Computed values

| Crystal | Symmetry | System | Method | Remark | Result | measured |
|---|---|---|---|---|---|---|
| ordered AlP0.25As0.75 | Amm2, No. 38 | +0.75% biaxial strain in the (001) plane | DFT (PBEsol) | - | energy relative to the unstrained cell 0.852 meV/atom; mean in-plane stress, positive in tension 0.826 GPa | - |
| BYNO (Ba2YNbO6) | Fm-3m, No. 225 | +1% biaxial strain in the (111) plane | DFT (PBEsol) | - | computed band gap 2.82 eV | unstrained Ba2YNbO6 (Fm-3m): band gap 3.8 eV (powder, diffuse reflectance) |
| Li2CoV3O10 | Pm, No. 6 | - | PBE+U | - | volume 12.8 Å³/atom | - |
| B1 indium monoselenide | - | - | DFT-LDA | - | volume 23.9 Å³/atom | - |
| ordered Hf0.5Zr0.25Ti0.25O2 | I-42m, No. 121 | +1.6% uniaxial strain along [100] | DFT (PBE) | - | volume 11.2 Å³/atom | - |
| Ca3PH3 | Pm-3m, No. 221 | on the lattice of Ca3PF3 | HSE06@PBE | - | computed band gap 3.23 eV | - |
| ordered PbZr0.5Ti0.5O3 | P4/mmm, No. 123 | at 3 GPa | r2SCAN+rVV10 | doubtful | electron effective mass 0.79 m_e | - |
| Hf4CoIr3Sb4 | P-43m, No. 215 | +3% uniaxial strain along [111] | r2SCAN meta-GGA | - | electron effective mass 1.74 m_e | - |